Simulation summary

- Hf6NbC7 (space group R-3m), neutral V_Hf defect (site 2 of 3), 42-atom host supercell, chemical potentials taken from the elemental phases: OFR2 (remark: doubtful: it includes the strain energy of another functional's geometry) defect formation energy 9.31 eV
- Pt5Ni7 (space group C2/m): r²SCAN (remark: without LO-TO splitting) top optical phonon 249 cm⁻¹
- TiV4W (space group F-43m), Hf_V defect, on 1 of 16 sublattice sites: PET-OMat-S (machine-learned potential) substitution energy 1.37 eV
- Y2ScN3 (space group P-3m1), (11-20) facet, d_slab = 6.7 Å: GGA-PBEsol electron affinity 1.98 eV
- Sc2SbS (space group R3m), (11-20) facet, d_slab = 5.6 Å: r²SCAN work function 3.85 eV
- K5PtAgO2 (space group P4/mmm): GGA-PBEsol volume 28.6 Å³ per atom
- Sc2Rh5P2 (space group P4/mmm), neutral Rh_i defect, 36-atom host supercell, chemical potentials taken from the elemental phases: GGA-PBEsol defect formation energy 2.34 eV
- GaAl2P3 (space group Cc): GGA-PBEsol bulk modulus 86 GPa
- CrPt3 (space group P63/mmc): r2SCAN+rVV10 net moment 0.78 μB per atom [experiment: Cr0.25Pt0.75 (Pm-3m): saturation moment per atom 0.63 μB (spontaneous magnetization)]
- RuIr5 (space group Cmmm), (1 0 0) facet, d_slab = 5.7 Å: GGA-PBEsol work function 5.38 eV
- Ba2Bi5As (space group Cm): HSE density of states within about 0.4 eV of the Fermi level 0.198 states/eV per atom
- V4N2PAs (space group P-6m2): r²SCAN volume 11.3 Å³ per atom
- MoRu4Al3 (space group P4/mmm), neutral Al vacancy (site 1 of 3), 32-atom cell: GGA-PBEsol density of states within about 0.4 eV of the Fermi level 0.583 states/eV per atom
- ThSe2Cl2 (space group C2/m): PET-MAD-S 1.6+D3(BJ) (machine-learned potential) volume 30.2 Å³ per atom
- BaIr2GaSn (space group P4/nmm): GGA-PBEsol bulk modulus 113 GPa
- CdGa4Bi4S (space group R3m): GGA-PBEsol shear modulus (Hill average) 21.86 GPa, Young's modulus (Hill average) 56.20 GPa, elastic constant C11 78.07 GPa, elastic constant C12 28.09 GPa, elastic constant C13 24.29 GPa, elastic constant C33 83.26 GPa